With DFT-PBE, we obtain for Eu₃O₃Br₂ [R3̄m, no. 166] a volume of 21.9 Å³/atom.

With DFT-r2SCAN, we obtain for SnNiLa₂Te [P6₃/mmc, no. 194] a volume of 28.6 Å³/atom.

With DFT-r2SCAN, we obtain for NaMgF₃ (sodium magnesium fluoride) [Im3̄, no. 204] a volume of 11.3 Å³/atom. Measurements on NaMgF3 (Pnma) find a volume of 11.15 Å³/atom (25 K, diffraction).

With DFT-r2SCAN, we obtain for Li2SrEuP2 [P-3m1] a volume of 21.5 Å³/atom.

With DFT-r2SCAN, we obtain for Bi2HgF8 [C2/m] a volume of 13.8 Å³/atom.

With DFT-r2SCAN, we obtain for NiSr₂LiN₂ [Pmmm, no. 47] a volume of 17.4 Å³/atom.

With r2SCAN+rVV10, we obtain for ReCs₂Br₆ [Fm3̄m, no. 225] a volume of 33.4 Å³/atom.

With r2SCAN+rVV10, we obtain for LuTlTe₂ [P6₃/mmc, no. 194] a volume of 33.2 Å³/atom.

Calculations on C14 Laves phase Os₂Lu (spin-restricted) with DFT-r2SCAN yield a volume of 17.3 Å³/atom.

With r2SCAN+D4, we obtain for SeOBr2 [I-4] a volume of 29.4 Å³/atom.

Calculations on GdMgIr4 [F-43m] with DFT-r2SCAN yield a volume of 17.2 Å³/atom.

Calculations on LaPtAuSi2 [I4mm] with DFT-r2SCAN yield a volume of 19.4 Å³/atom.

With DFT-r2SCAN, we obtain for AuLiTe [P4/nmm, no. 129] a volume of 23.1 Å³/atom.

With r2SCAN+rVV10, we obtain for TcAg₂Br₆ [R3̄, no. 148] a volume of 26.6 Å³/atom.

Calculations on AuPtRbSe₂ [Cmcm, no. 63] with r2SCAN+rVV10 yield a volume of 26.5 Å³/atom.

With HSEsol, we obtain for B1 silver bromide a volume of 23.3 Å³/atom. In experiments on it, the volume is 24.04 Å³/atom (diffraction).

With DFT-r2SCAN, we obtain for CrLi₂H₇ [I4/mmm, no. 139] a volume of 6.8 Å³/atom.

Calculations on CaIrO3-type alumina [Cmcm, no. 63] with DFT-r2SCAN yield a volume of 8.2 Å³/atom. In experiments on Al2O3 (R-3c), the volume is 8.50 Å³/atom (diffraction).

With DFT-r2SCAN, we obtain for Al₃ZnTh₂ [P6/mmm, no. 191] a volume of 23.2 Å³/atom.

Calculations on ScZnRbF₆ [Imma, no. 74] (spin-restricted) with DFT-r2SCAN yield a volume of 16.6 Å³/atom.

Calculations on NiFeZr₂Si₂ [P6̄2m, no. 189] with DFT-r2SCAN yield a volume of 15.2 Å³/atom.

With DFT-PBE, we obtain for CuSrSb₂ [P4/nmm, no. 129] a volume of 26.7 Å³/atom.

With DFT-r2SCAN, we obtain for Co₃Fe₅ [P4/mbm, no. 127] a volume of 11.4 Å³/atom.

With DFT-r2SCAN, we obtain for Cs₂PdCl₄ (cesium tetrachloropalladate(II)) [P4/mmm, no. 123] a volume of 37.7 Å³/atom. Experimentally, Cs2PdCl4 (P4/mmm) has a volume of 36.76 Å³/atom (diffraction).

With DFT-r2SCAN, we obtain for ZrCu₂Na₂S₄ [C2/m, no. 12] a volume of 18.5 Å³/atom.

With DFT-r2SCAN, we obtain for Ta3Ni3SiB2 [P-62m] a volume of 11.7 Å³/atom.

Calculations on Os₂NaO₆ [P2₁/m, no. 11] with DFT-r2SCAN yield a volume of 12.2 Å³/atom.

With DFT-r2SCAN, we obtain for SnPdU [P6₃/mmc, no. 194] a volume of 20.9 Å³/atom.

With r2SCAN+rVV10, we obtain for Mn₂KSbO [I4mm, no. 107] a volume of 21.5 Å³/atom.

Calculations on half-Heusler SnNiV with DFT-r2SCAN yield a volume of 16.9 Å³/atom.

Calculations on Co₂Nd₂SiC [Immm, no. 71] with DFT-PBE yield a volume of 17.8 Å³/atom. In experiments on Co2Nd2SiC (Immm), the volume is 17.99 Å³/atom (296 K, diffraction).

With DFT-PBE, we obtain for KI (potassium iodide) [Pm3̄m, no. 221] a volume of 40.9 Å³/atom. Experimentally, KI (Fm-3m) has a volume of 43.78 Å³/atom (diffraction).